Simulation summary

| Formula | Symmetry | Case | Theory | Remark | Result | observed |
|---|---|---|---|---|---|---|
| bismuth niobium oxide (BiNbO4) | C2/c, #15 | (001)-plane biaxial strain: +2% | DFT-PBEsol | - | cell volume per atom 13 A^3/atom | unstrained BiNbO4 (P-1): volume 13.55 Å³/atom (diffraction) |
| magnesium lead selenide (MgPbSe2) | P-3m1, #164 | - | N12-SX | - | cell volume per atom 25 A^3/atom | - |
| calcium indium germanide (CaIn2Ge2) | P-3m1, #164 | - | PET-OMAD-S (machine-learned potential) | - | cell volume per atom 24 A^3/atom | - |
| calcium yttrium sulfide (Ca2YS3) | P-3m1, #164 | -1.5% [0001] uniaxial strain | DFT-HSE06 | - | calculated band gap Eg 0.0 eV | - |
| Al3P2As | C222, #21 | - | PBEsol+D3 | - | harmonic average of the effective mass of holes over crystal directions 0.301 m0 | - |
| Cs2SeI4 | I4/mmm | - | DFT-HSE06 | - | formation energy -1.0 eV atom⁻¹ | - |
| intermetallic Mo2Co3Cu | R-3m, #166 | - | DFT-r2SCAN | doubtful: the cells may be in different spin or electronic states, so their differences needn't come from the stated change | lowest Γ-point phonon frequency excluding acoustic modes (imaginary reported as negative) 122.5 cm^-1 | - |
| Ba2SbBr | R-3m, #166 | - | DFT-HSE06 | - | calculated band gap Eg 1.5 eV | - |
| TiIrCoAl | F-43m | - | MS-PBEl | - | DOS within ~0.2 eV of EF 0.268 states/eV per atom; mean Fermi speed 4.610 10⁵ m/s; spin polarisation near the Fermi level 99.97 %; largest atomic spin magnetic moment 1.253 μB | - |
| intermetallic YPdZn4 | R3m, #160 | - | SevenNet-l3i5 (machine-learned potential) | - | lowest Γ-point phonon frequency excluding acoustic modes (imaginary reported as negative) 68.50 cm^-1 | - |
| cesium bismuth fluoride (CsBiF4) | P4/mmm, #123 | - | SCAN | - | cell volume per atom 19 A^3/atom | - |
| Pd4Mo | R-3m | - | DFT-PBEsol | - | cell volume per atom 15 A^3/atom | - |
| ZrTe2S6 | C2/m, #12 | (001)-plane biaxial strain: -1% | r2SCAN+D3(BJ) | - | lowest Γ-point phonon frequency excluding acoustic modes (imaginary reported as negative) -48.74 cm^-1 | - |
| φ-AgIn2 | - | (001)-plane biaxial strain: -3% | PET-MAD-S 1.6 (machine-learned potential) | without LO-TO splitting | highest-frequency Γ mode without LO–TO splitting 156 cm^-1 | - |
| Ga2AsSb | P3m1, #156 | under 6 GPa | GAM | without LO-TO splitting | highest-frequency Γ mode without LO–TO splitting 259 cm^-1 | - |
| CaC2N2Se2 | C2/c | +2.4% uniaxial strain along [010] | optPBE-vdW | - | cell volume per atom 19 A^3/atom | - |
| SiO2 | I-42d | +3% uniaxial strain along [110] | DFT (LDA) | - | ε∞ (isotropic average) 2.202; polarization-averaged long-wavelength refractive index 1.484 | unstrained SiO2 (amorphous, fused quartz): refractive index 1.46 (visible); unstrained SiO2 (phase not stated): electronic permittivity 2.3 (square of refractive index) |
| 211 MAX phase Zr2AlC | - | - | DFT-PBEsol | - | cell volume per atom 17 A^3/atom | - |
| CdIn2SiN4 | I-42m, #121 | under 5 GPa | DFT-HSE06 | - | lowest Γ-point phonon frequency excluding acoustic modes (imaginary reported as negative) 126.3 cm^-1 | - |
| kesterite Ag2ZnSnTe4 | - | (001)-plane biaxial strain: +2.25% | DFT-PBEsol | - | cell volume per atom 32 A^3/atom | - |
| lanthanum iridium antimonide (LaIrSb) | I41md, #109 | - | DFT-PBEsol | - | bulk modulus 111 GPa | - |
| Mn2F3I | Cm, #8 | - | r2SCAN+D3(BJ) | not the ground state | cell volume per atom 22 A^3/atom | - |
| BaNi3 | R-3m | +2% uniaxial strain along [0001], other dimensions held | DFT-r2SCAN | - | average nearest-neighbor distance ⟨dNN⟩ 2.507 Å; minimum distance from Ba to its nearest neighbors 2.926 Å; d_max from Ba to its first coordination shell 2.926 Å | - |
| Co2Si2Ge | P-3m1, #164 | in the Co2Ga2Ge lattice | DFT-r2SCAN | - | resistivity ρ at 300 K 52 μΩ cm | - |